DFT results

When W5Nb3 (Im-3m) (on the lattice of V3W5) is calculated with r2SCAN, the mean NN distance is 2.681 Å and the average distance from the Nb site to its 8 nearest neighbors is 2.681 Å.
We ran LDA on TlHSe (Pm) (remark: doubtful: the gap is so narrow that the bands may be inverted) and found that its electron effective mass is 0.35 mₑ.
When TiP2O6F2 (P-3m1) (+1.5% biaxial strain in the (0001) plane, other dimensions held) is calculated with HSE06+D3, the mean NN distance is 1.552 Å, the minimum distance from P to its nearest neighbors is 1.506 Å and the distance from P to its farthest first-shell neighbor is 1.543 Å.
We ran MACE-MPA-0 (machine-learned potential) on PtTi3N (Pm-3m) and found that its polycrystalline longitudinal sound velocity is 5.803 km/s, its polycrystalline transverse sound velocity is 2.908 km/s and its Debye temperature ΘD from the average sound velocity is 405.6 K.
We ran r2SCAN on rutile tin(IV) oxide (P4_2/mnm) and found that its C44 is 99.02 GPa, its ν_VRH is 0.296, its polycrystalline longitudinal sound velocity is 7.019 km/s, its polycrystalline transverse sound velocity is 3.779 km/s and its Debye temperature ΘD from the average sound velocity is 546.4 K. Experiment gives it a C44 of 103.1 GPa (single crystal, 300 K), a Poisson's ratio of 0.29 (298 K), a longitudinal speed of sound of 7.14 km/s (rutile, polycrystal), a transverse speed of sound of 3.81 km/s and a Debye temperature of 570 K.
We ran MGGAC on ZnMgO2 (I4_1/amd) (-2.4% uniaxial strain along [001], other dimensions held) and found that its theoretical minimum direct band gap is 4.456 eV. In the lab, ZnMgO2 (alloy, P63mc) shows a band gap of 4.5 eV (film).
When Al2ZnB6 (P6/mmm) is calculated with HSE12s+SOC, the theoretical electronic band gap is 0.00 eV.
We ran HSE06 on Zn4MoTi (P4/mmm) and found that its frequency of the lowest Γ-point optical mode (negative values denote imaginary frequencies) is 79.25 cm-1.
We ran r2SCAN on CuYBaS3 (Cmcm) (+2.25% shear strain between [001] and [010]) (remark: without LO-TO splitting) and found that its highest-frequency Γ mode without LO–TO splitting is 318 cm-1.
When LaZnGa (P4/nmm) is calculated with HSE06, the average volume per atom is 24.1 Å^3/atom.
When Al2Sc2YN5 (I4/mmm) is calculated with HSE06, the theoretical electronic band gap is 1.11 eV.
When SnHgCu2S2Te2 (Fmm2) is calculated with PBEsol, the ΔEf is -0.19 eV per atom.
When ZrNb2ReS8 (P3m1) is calculated with rVV10 (remark: doubtful: two programs disagree under rVV10), the N(E) within ~0.4 eV of EF is 0.572 states/eV per atom.
When Hf3Co2In3 (P-62m) is calculated with v2-sregTM, the N(E) within ~0.2 eV of EF is 0.490 states/eV per atom.
We ran EAM (force field) on B20 AlPt (-0.8% biaxial strain in the (111) plane) (remark: without LO-TO splitting) and found that its highest-frequency Γ mode without LO–TO splitting is 311 cm-1.
We ran WC on L21 Co2FeGe and found that its magnetic moment is 1.37 μB per atom. Experiment gives Co2FeGe (Fm-3m) a saturation moment per atom of 1.385 μB (full-Heusler).
We ran SOGGA11 on HfZr3N4 (Pmmm) and found that its N(E) within ~0.2 eV of EF is 0.309 states/eV per atom, its shear modulus (VRH average) is 176.2 GPa, its Young's modulus (Voigt–Reuss–Hill average) is 433.2 GPa, its ν_VRH is 0.230, its polycrystalline longitudinal sound velocity is 7.479 km/s and its polycrystalline transverse sound velocity is 4.431 km/s.
When Ba4Se3Te (Pmmm) is calculated with HSE06, the theoretical minimum direct band gap is 2.614 eV.
When GeSSe (Cc) is calculated with PBE0, the theoretical electronic band gap is 3.83 eV.
We ran vdW-DF on CdNaP (P6_3/mmc) and found that its frequency of the lowest Γ-point optical mode (negative values denote imaginary frequencies) is -75.98 cm-1.
We ran HSE06 on K2MgGeTe4 (I-42m) (on the lattice of K2MgSnTe4) and found that its mean NN distance is 2.903 Å and its average distance from the Ge site to its 4 nearest neighbors is 2.609 Å.
We ran PET-OMAD-S (machine-learned potential) on InAu3 (Pmmn) (at 3 GPa) and found that its frequency of the lowest Γ-point optical mode (negative values denote imaginary frequencies) is 39.00 cm-1.
We ran r2SCAN on AgNi3Fe2 (P4/mmm) (remark: doubtful: it relaxed to a cell whose proportions differ from the given one's by over 8%; without LO-TO splitting) and found that its highest-frequency Γ mode without LO–TO splitting is 269 cm-1.
We ran PET-MAD-S 1.6 (machine-learned potential) on VTaS5 (P-1) and found that its K0 is 60 GPa.